Computed values

According to r2SCAN+rVV10, m-zirconium oxide has a max. AOFM for longitudinal acoustic waves of 3.22 10⁻¹⁵ s³/kg, a maximum Brillouin figure of merit n⁷p²/(ρv) of 231 10⁻⁹ m² s/kg, an orientation-averaged dn/dp of 2.63 10⁻³ per GPa and a largest stress-optical coefficient of 11.79 per TPa.

At the r²SCAN level, the (10-12) surface of InSnTaO6 (space group P321) shows a specific surface energy of 1.34 J/m^2.

According to revTPSS, Fe2Al (space group P-3m1) has an E$_{form}$ of -0.22 eV per atom.

At the r²SCAN level, the (2 1 1) face of MgGe (space group P4/mmm) shows a specific surface energy of 0.54 J/m^2.

According to phonons at Γ and the response to a field (r2SCAN+rVV10), Cd2SbAs (space group Pca21) (temperature: 600, bands: hse06, carriers: electrons, doping: 19) has an AMSET input static dielectric constant ε$_0$ of 29.1 and a polar phonon effective energy ħω_eff of 11 meV.

At the r²SCAN level, the (1 3 $\bar{1}$) face of Sc$_2$Ti$_2$O$_7$ (space group C2/m) shows a specific surface energy of 1.16 J/m^2.

At the r2SCAN, for the best-conducting or the mean polarisation level, SrPd$_3$Ag$_2$ (space group P6/mmm) (remark: above a zero of ε1 at 0.76 eV that is too damped to count) shows a lowest plasmon energy ħω_p (highest-conductivity or averaged polarization) of 5.29 eV.

According to r²SCAN, Nb$_6$MoB$_8$C$_3$ (space group P$\bar{3}$m1) has a total magnetic moment per atom of 0.00 μB/atom.

At the r²SCAN level, Ti$_3$Ta$_2$Ge$_3$ (space group P6$_3$/mcm) shows an E$_{form}$ of -0.58 eV per atom.

According to r²SCAN, Ba3Ir3Al2 (space group P-62m) has a V$_{zz}$(Al) of 4.63 10²¹ V/m², an asymmetry parameter of the electric field gradient at the aluminum site of 0.00 and a ²⁷Al nuclear quadrupole coupling constant C$_Q$ of 16.41 MHz.

At the r2SCAN's bands fitted to HSE06's (with spin-orbit coupling) level, P$_2$Se$_3$ (diphosphorus triselenide) (space group P2$_1$/c) (temperature: 600, bands: hse06, doping: 21) shows a HSE06+SOC band gap of the bands used (negative for band overlap) of 2.47 eV.

At the r2SCAN+rVV10 level, Li$_2$MgSn$_2$Te$_4$ (space group R$\bar{3}$m) shows an E$_{form}$ of -0.69 eV per atom.

According to r²SCAN, LiAlSi$_7$As$_2$ (space group P3m1) has a volume of 20.9 Å3/atom.

At the r²SCAN level, the (10$\bar{1}$0) face of BeWN$_2$ (space group P6$_3$mc) shows a specific surface energy of 2.49 J/m^2.

At the Boltzmann equation in PET-MAD, on a structure that the potential relaxed and DFT didn't level, Mg3Sb2 (space group C2/m) (temperature: 300) shows an off-diagonal share of the lattice thermal conductivity at room temperature in an MLIP-based BTE calculation of 43.62 %, a relative contribution of four-phonon processes to the scattering of heat-carrying modes at room temperature, from the Boltzmann transport equation with a machine-learned potential of 10.3 %, a κ-weighted median phonon MFP (MLIP, BTE, 300 K) of 7.0 nm, a κ$_L$ along a at room temperature (MLIP, BTE) of 0.65 W m-1 K-1, a κ$_L$ along b at room temperature (BTE, MLIP) of 0.63 W m-1 K-1 and a phonon thermal conductivity along the c axis at room temperature from the BTE with an ML potential of 0.55 W m-1 K-1. In the lab, Mg3Sb2 (P-3m1) shows a thermal conductivity of 1.55 W/(m K) (single crystal, in the basal plane, steady state below 300 K) and a thermal conductivity of 1.4 W/(m K) (300 K, lattice part, undoped p-type, approximate).

At the r2SCAN+rVV10 level, Tl$_2$ReTcS$_4$ (space group P1) shows a volume of 23.5 Å3/atom.

At the r²SCAN level, AlB2-type zirconium boride shows an electron-phonon resistivity at 300 K of 5.2 μΩ-cm. As measured, it has a resistivity of 9.2 μΩ cm (298 K).

According to r²SCAN, BaTa8O12 (space group R-3) has a degree of current spin polarization (negative when minority-spin dominated) of 0.00 %, a lowest intraband plasma frequency over all polarization directions of 1.75 eV, a largest plasma energy ħω_p along any direction of 2.40 eV, a ρ × λ of 32.0 10⁻¹⁶ Ω m², a ρλ along the best axis of 24.2 10⁻¹⁶ Ω m² and a ρλ along the worst axis of 38.3 10⁻¹⁶ Ω m².

At the r²SCAN level, Sc$_2$TiN$_3$ (space group I4/mmm) shows a shear modulus of 184 GPa and a Young's modulus E of 437 GPa.

According to r²SCAN, Ag2AlBSe4 (space group I-4) has a density ρ of 5.42 g/cm³, an energy above the convex hull of competing phases of 38 meV/atom and a cohesive energy of 3.63 eV per atom.

According to r²SCAN, Zr4Ti4Re (space group R3) has a total magnetic moment per atom of 0.00 μB/atom.

According to the Bethe-Salpeter equation (on r2SCAN's bands), Na$_4$MgHgF$_8$ (space group F$\bar{4}$3m) (gap: G0W0) has a Bethe-Salpeter binding energy E$_b$ of the first singlet exciton of 2.687 eV, an E(first non-dark singlet) − E(S$_1$) of 3 meV and a singlet–triplet exchange splitting of the lowest exciton of 979.9 meV.

According to r2SCAN+U, Cu3Pt2O5 (space group P42/m) has a density ρ of 9.42 g/cm³.

According to GGA-PBEsol, the (2 1 0) face of Sr$_2$AlRhO$_6$ (space group Fm$\bar{3}$m) has a specific surface energy of 1.45 J/m^2.